Computed values

We ran hybrid DFT (HSE06) on BaSiO3 in P212121 and found that its volume is 16.2 Å³ per atom.
We ran r2SCAN+U on calcite-type vanadium(III) borate and found that its density is 4.05 g/cm³ and its energy above competing phases is -41 meV/atom.
When Cu1 K1 Lu2 Se4(011) surface in Cmcm, no. 63 is calculated with r2SCAN+rVV10, the surface energy is 0.69 J/m².
We ran r2SCAN+U+rVV10 on CuSi2O5 in P21/c and found that its formation energy is -2.50 eV per atom.
When ordered AgIn0.5Al0.5Te2 in I-4, no. 82 is calculated with G0W0 with spin-orbit coupling, the calculated band gap is 1.46 eV.
When Ca3Al2Hf2SiO12 in I-42d is calculated with DFT (r2SCAN), the bulk modulus is 140 GPa.
When Bi4 Mg1 S7 in C2/m, no. 12 is calculated with r2SCAN+rVV10, the density is 6.16 g/cm³, the energy above competing phases is 5 meV/atom and the cohesive energy is 3.45 eV/atom.
We ran TASK on Hf3N4 (trihafnium tetranitride) in Pnma, no. 62 and found that its calculated band gap is 0.61 eV. Experimentally, Hf3N4 (I-43d) has a band gap of 2.05 eV (soft X-ray absorption and emission spectroscopy).
When ordered Li2Hf0.5Ti0.5O3 in C2, no. 5 is calculated with r2SCAN+U, the density is 5.10 g/cm³ and the energy above competing phases is 21 meV/atom.
When Cd3 Ga2 O12 Te2 in I41/acd, no. 142 is calculated with DFT (r2SCAN), the bulk modulus is 99 GPa.
We ran DFT (r2SCAN) on a neutral vacant N site in Be1 N2 Th1 in Pnma, no. 62 and found that its change of the net moment by a vacancy is 0.00 μB.
We ran DFT (r2SCAN) on BaBi2Se4 in Imma and found that its shear modulus is 21 GPa and its Young's modulus is 52 GPa.